{"formula": "Fe3Pt", "sg": "Pm-3m", "xc": "SevenNet-l3i5 (machine-learned potential)", "volume [Å³/atom]": 13.1}
{"formula": "InGaAsSb", "sg": "R3m", "case": "(0001) biaxial strain, ε = +2%", "xc": "DFT (LDA)", "volume [Å³/atom]": 28.6}
{"formula": "In6As5N", "sg": "P31m", "case": "-1.2% biaxial strain in the (0001) plane", "xc": "GFN1-xTB (tight binding)", "volume [Å³/atom]": 25.2}
{"formula": "Nb4AsP3", "sg": "Cc", "case": "ordering with Cc symmetry, 50% of pairs unlike", "xc": "PET-MAD-S 1.6 (machine-learned potential)", "volume [Å³/atom]": 16.4}
{"formula": "ScAlO3 perovskite", "sg": "Pnma", "case": "(010) biaxial strain, ε = -1.5%", "experiment": "unstrained ScAlO3 (Pnma): volume = 9.30 Å³/atom (293 K, diffraction)", "xc": "PET-OMat-S (machine-learned potential)", "volume [Å³/atom]": 9.4}
{"formula": "SrScFeO4", "sg": "P2_12_12_1", "xc": "PBE+U", "volume [Å³/atom]": 14.7}
{"formula": "HfZrGeTiO8", "sg": "I-4", "xc": "SevenNet-0 (machine-learned potential)", "volume [Å³/atom]": 10.8}
{"formula": "β-Si3N4", "experiment": "volume = 10.39 Å³/atom (200 K, diffraction)", "xc": "PET-MAD-S 1.6 (machine-learned potential)", "volume [Å³/atom]": 10.4}
{"formula": "AlBN2", "sg": "Pmc2_1", "xc": "DFT (LDA)", "volume [Å³/atom]": 7.8}
{"formula": "Rb2SiF6", "sg": "Fm-3m", "xc": "PET-MAD-S 1.6 (machine-learned potential)", "volume [Å³/atom]": 16.5}
{"formula": "Ba2AgSb", "sg": "Fm-3m", "case": "(001) biaxial strain, ε = +3%", "xc": "DFT-PBEsol", "volume [Å³/atom]": 36.0}
{"formula": "MnFeCo2Ni4", "sg": "C2/m", "xc": "DFT-PBEsol", "volume [Å³/atom]": 10.6}
{"formula": "GeSi3C3Sn", "sg": "Pm", "case": "-0.75% [001] uniaxial strain", "xc": "DFT (LDA)", "volume [Å³/atom]": 13.4}
{"formula": "MnFe2", "sg": "C2/m", "case": "-0.75% [100] uniaxial strain", "xc": "MEAM (force field)", "volume [Å³/atom]": 12.0}
{"formula": "Ni2GeSi", "sg": "P2_1", "case": "(001) biaxial strain, ε = +0.5%", "xc": "DFT-PBEsol", "volume [Å³/atom]": 12.0}
{"formula": "Ga2AlAs2Sb", "sg": "P3m1", "case": "+0.5% [11-20] uniaxial strain", "xc": "DFT (LDA)", "volume [Å³/atom]": 24.2}
{"formula": "Yb2SO", "sg": "P4/mmm", "case": "+2% biaxial strain in the (001) plane", "xc": "DFT-r2SCAN", "volume [Å³/atom]": 18.4}
{"formula": "FeNiB2", "sg": "Amm2", "xc": "DFT-PBEsol", "volume [Å³/atom]": 7.7}
{"formula": "La5Sn3", "sg": "P63/mcm", "xc": "PET-OMat-S (machine-learned potential)", "volume [Å³/atom]": 34.3}
{"formula": "10H-SiC", "sg": "P3m1", "case": "+1.2% uniaxial strain along [1-100]", "experiment": "unstrained SiC (P3m1): volume = 10.34 Å³/atom (diffraction)", "xc": "DFT-r2SCAN", "volume [Å³/atom]": 10.4}
{"formula": "Co5Ni", "sg": "P2/m", "case": "(001) biaxial strain, ε = +0.75%", "xc": "DFT-PBEsol", "volume [Å³/atom]": 10.5}
{"formula": "OsGe", "sg": "P2_13", "xc": "DFT-PBEsol", "volume [Å³/atom]": 14.5}
{"formula": "Ga2AlPAs2", "sg": "I-4m2", "case": "+0.75% [100] uniaxial strain", "xc": "PET-OMAD-S+D3(BJ) (machine-learned potential)", "volume [Å³/atom]": 21.3}
{"formula": "Sc2GeSiO7", "sg": "Cm", "xc": "DFT-PBEsol", "volume [Å³/atom]": 11.9}
{"formula": "Mg2TiSiO6", "sg": "R3", "xc": "DFT-PBE", "volume [Å³/atom]": 9.8}
{"formula": "ScInN2", "sg": "Cm", "xc": "PET-MAD-S 1.6+D3(BJ) (machine-learned potential)", "volume [Å³/atom]": 11.8}
{"formula": "BaCa2PbO", "sg": "P4/mmm", "xc": "SevenNet-0 (machine-learned potential)", "volume [Å³/atom]": 27.7}
{"formula": "Ca2LaCP", "sg": "P4mm", "xc": "DFT-PBEsol", "volume [Å³/atom]": 24.6}
{"formula": "BiSb7", "sg": "R3m", "xc": "DFT-PBE", "volume [Å³/atom]": 32.7}
{"formula": "RuCoNiSi6", "sg": "P3m1", "case": "-2.25% [0001] uniaxial strain", "xc": "PET-OMat-S (machine-learned potential)", "volume [Å³/atom]": 13.7}
{"formula": "Si3Ge5", "sg": "P-43m", "case": "(001) biaxial strain, ε = -1%", "xc": "Tersoff (force field)", "volume [Å³/atom]": 21.3}
{"formula": "BaPdNiAs2", "sg": "I-4m2", "xc": "RPBE", "volume [Å³/atom]": 22.5}